According to DFT (LDA), the (100) surface of TiMoC (I-4m2) (8.5 Å film) has a calculated bandgap energy of 0.00 eV.
According to SCAN, NaLiTa2O6 (R3, rhombohedral) has a calculated bandgap energy of 3.73 eV.
At the DFT (LDA) level, L12 Pt3Zn(111) surface (4.5 Å slab) shows a calculated bandgap energy of 0.00 eV.
At the GLLB-SC level, 4H-zinc selenide(10-10) surface (10.3 Å slab) shows a calculated bandgap energy of 2.64 eV. Measurements on bulk ZnSe (zincblende, F-43m) find a band gap of 2.7 eV (298 K).
At the DFT-PBEsol level, AgGaSeTe(11-20) surface (P3m1, trigonal) (3.8 Å slab) shows a calculated bandgap energy of 1.73 eV.
According to DFT-PBEsol, the (10-10) facet of Pt2Si (diplatinum silicide) (P-62m, hexagonal) (16.9 Å slab) has a calculated bandgap energy of 0.00 eV.
At the DFT-PBEsol level, Ca2MgNi3H9 (P-3m1, trigonal) shows a calculated bandgap energy of 0.00 eV.
According to SCAN, SnSi5 (P3m1, trigonal) has a calculated bandgap energy of 0.24 eV.
According to DFT-HSE06, a 2D form of GeP (germanium phosphide) (C2/m, monoclinic) (2-layer) (remark: doubtful: the k-mesh, or the interpolation on it, may be too coarse) has a calculated bandgap energy of 1.11 eV. When bulk GeP (C2/m) is measured, the band gap is 0.9 eV.
According to RPBE, SnSi2Ge3 (C2, monoclinic) (remark: doubtful: the gap is so narrow that the bands may be crossed or inverted) has a calculated bandgap energy of 0.13 eV.
According to DFT (LDA), ScCu2InO4 (P-3m1, trigonal) has a calculated bandgap energy of 0.90 eV.
According to HSE06@PBE, Ge2SeTe (P21/m, monoclinic) has a calculated bandgap energy of 0.39 eV.
According to DFT-PBEsol, Y2InAlO6 (R3, rhombohedral) has a calculated bandgap energy of 3.73 eV.
At the DFT-PBEsol level, Cs2NiO2 (I4/mmm, tetragonal) shows a calculated bandgap energy of 1.03 eV.
According to LAK, RuIr3Si8 (Cmmm) has a calculated bandgap energy of 0.00 eV.
At the PBE+D3 level, 3C-SiC (F-43m) shows a calculated bandgap energy of 1.38 eV. Experimentally, it has a band gap of 2.3 eV.